formula; space group; experiment; theory; remark; result
Ca4PtO6; R-3c; -; DFT-r2SCAN; -; formation energy -2.58 eV/atom
K2Pb2TeSe2; Fdd2; -; DFT-HSE06; -; calculated band gap Eg 2.18 eV
GdNi4Au; F-43m; -; DFT-r2SCAN; -; "elastic shear modulus 66.5 GPa; Young's modulus E 175 GPa"
YMn6Ga2Al4; Amm2; -; DFT-r2SCAN; -; magnetic moment per atom 0.00 μB per atom
Fe9MoO16; P3m1; -; r2SCAN+U; -; volume 11.0 Å³ per atom
Cs2MnCrS4; C2; -; DFT-r2SCAN; -; "mass density 3.29 g/cc; E_coh per atom 3.68 eV/atom"
rubidium iron molybdate (RbFeMo2O8); P-3m1; -; DFT-HSE06; -; calculated direct band gap 3.91 eV
MnIr3Pt2Cu2; P4mm; -; DFT-r2SCAN; -; "max. atomic moment 3.76 μ_B; Js 0.00 T; magnitude of the spin polarization at the Fermi level 0.0 %; ferromagnetic stabilization energy relative to the lowest competing magnetic order -179 meV per magnetic atom"
Hf3As2S4; P-3m1; -; DFT-HSE06; -; calculated band gap Eg 0.00 eV
Mg2P2Se6; R-3; -; DFT-r2SCAN; -; magnetic moment per atom 0.00 μB per atom
ordered Hf0.5Zr0.5O2; Pc; -; DFT-r2SCAN; -; volume 11.3 Å³ per atom
YRh3Tl2; P-3m1; -; DFT-r2SCAN; -; volume 18.1 Å³ per atom
Ti2AlN MAX phase; -; bulk modulus = 169 GPa (powder, synchrotron X-ray diffraction in a diamond anvil cell to about 50 GPa); DFT-r2SCAN; -; incompressibility 168 GPa
Cs2SnIrO6; P-3m1; -; DFT-r2SCAN; the magnetic order is undecided; "max. atomic moment 0.88 μ_B; Js 0.13 T; magnitude of the spin polarization at the Fermi level 79 %; ferromagnetic stabilization energy relative to the lowest competing magnetic order 0.3 meV per magnetic atom"
lithium nitridoborate (Li3BN2); C2/m; -; r2SCAN+rVV10; -; magnetic moment per atom 0.00 μB per atom
Mn4TaS8; P3m1; -; DFT-r2SCAN; -; "max. atomic moment 3.84 μ_B; Js 0.00 T; magnitude of the spin polarization at the Fermi level 0.0 %"
ThMn2AlGe; I4mm; -; DFT-r2SCAN; -; formation energy -0.44 eV/atom
Ta9Ni2Os2C7; I4/mmm; -; DFT-r2SCAN; -; formation energy -0.59 eV/atom
Ba3CoO5; I4/mcm; -; r2SCAN+U; -; "mass density 5.92 g/cc; ΔE vs. competing phases -12 meV/atom"
FeNb2S4; Cc; -; r2SCAN+rVV10; -; "max. atomic moment 3.17 μ_B; Js 0.00 T"
TlTiNbO5; P2_1/m; -; r2SCAN+rVV10; -; formation energy -2.72 eV/atom
HfZr2Si3O12; I41/amd; -; DFT-r2SCAN; -; magnetic moment per atom 0.00 μB per atom
MgNi(OH)6; P1; -; r2SCAN+rVV10; -; calculated direct band gap 2.18 eV
BaZnOTe; P3m1; -; DFT-HSE06; -; calculated band gap Eg 2.84 eV